First-principles data

r2SCAN predicts that the (010) facet of AsIrTe (Pca2_1) (film thickness 6.2 Å) has a computed bandgap of 0.9 eV.
r2SCAN predicts that a (100) film of Ni2AgSn (about 9 Å thick ({0001} on the underlying hexagonal axes), with Bi for the outermost Sn) has a computed bandgap of 0.0 eV.
vdW-DF-cx gives the (010) facet of Cu2S2SeSi (Imm2) (film thickness 22.0 Å) a computed bandgap of 0.5 eV.
HSE06+D3(BJ) gives a sheet of MoReSe4 (Pmmn) (2 layers) a computed bandgap of 0.0 eV.
HSEsol gives the (100) surface of Ba2CdBi2 (Cmc21) (5.0 Å film) a computed bandgap of 1.4 eV.
HISS predicts that CaLa2Pt2PdSn3 (Amm2) has a computed bandgap of 0.0 eV.
r2SCAN predicts that the (11-20) facet of BaMgPdSr (R3m) (film thickness 9.1 Å) has a computed bandgap of 0.0 eV.
WC predicts that Al4CoFeIr4Ni2Zr4 (I-42m) has a computed bandgap of 0.0 eV.
SG4 predicts that the (110) facet of Al4Ni5Sc (P4/mmm) (film thickness 6.1 Å) has a computed bandgap of 0.0 eV.
HSE06 gives a (100) film of Rb2NiSb2 (about 7 Å thick (on the ordered crystal's own axes)) a computed bandgap of 1.2 eV.
HSE03 predicts that GeMgO4Zn (Cm) has a computed bandgap of 2.9 eV.
PBEsol gives the (11-20) surface of B2NP (R3m) (4.4 Å film) a computed bandgap of 0.0 eV.
BEEF-vdW predicts that the (100) facet of Ga3N2P (Imm2) (film thickness 5.1 Å) has a computed bandgap of 1.2 eV.
PBEsol gives the (010) facet of Ba2O2RuSe2 (C2/m) (film thickness 6.0 Å) a computed bandgap of 0.0 eV.
PBEsol gives the (11-20) facet of SSc2Te (P6_3/mmc) (film thickness 3.8 Å) a computed bandgap of 0.0 eV.
GAM predicts that the (0001) facet of AgAu2Zn4 (R-3m) (film thickness 13.8 Å) has a computed bandgap of 0.0 eV.
HSE06 gives Ag2BiNa4Sb (Amm2) a computed bandgap of 1.0 eV.
As measured, Al2O5Si (Pnma) has a band gap of 9.1 eV (single crystal, XPS valence edge plus core-level electron energy loss onset). HSE06 gives Al2O5Si (Cmcm) a computed bandgap of 7.7 eV.
B1WC gives sodium strontium orthoborate (NaSrBO3) (C2/m) a computed bandgap of 5.4 eV.
r2SCAN+rVV10 gives ZrMo4 (I4/m) a computed bandgap of 0.0 eV.
Experimentally, Cd0.5Zn0.5S0.5Se0.5 (wurtzite, P63mc) has a band gap of 2.43 eV (film, 300 K, optical transmission). HSE06 predicts that the (110) surface of CdZnSSe (Pmn21) (14.0 Å film) has a computed bandgap of 2.5 eV.
HSE06 gives a (110) film of TiRuRhZn (about 8 Å thick, with Ni for the outermost Rh) a computed bandgap of 0.0 eV.
Experimentally, CoAl (Pm-3m) has a band gap of 0 eV (metallic, no gap). HSEsol predicts that CoAl (P213) has a computed bandgap of 0.5 eV.
HSE06 gives InO4Ru (P2/c) (remark: not the ground state) a computed bandgap of 1.5 eV.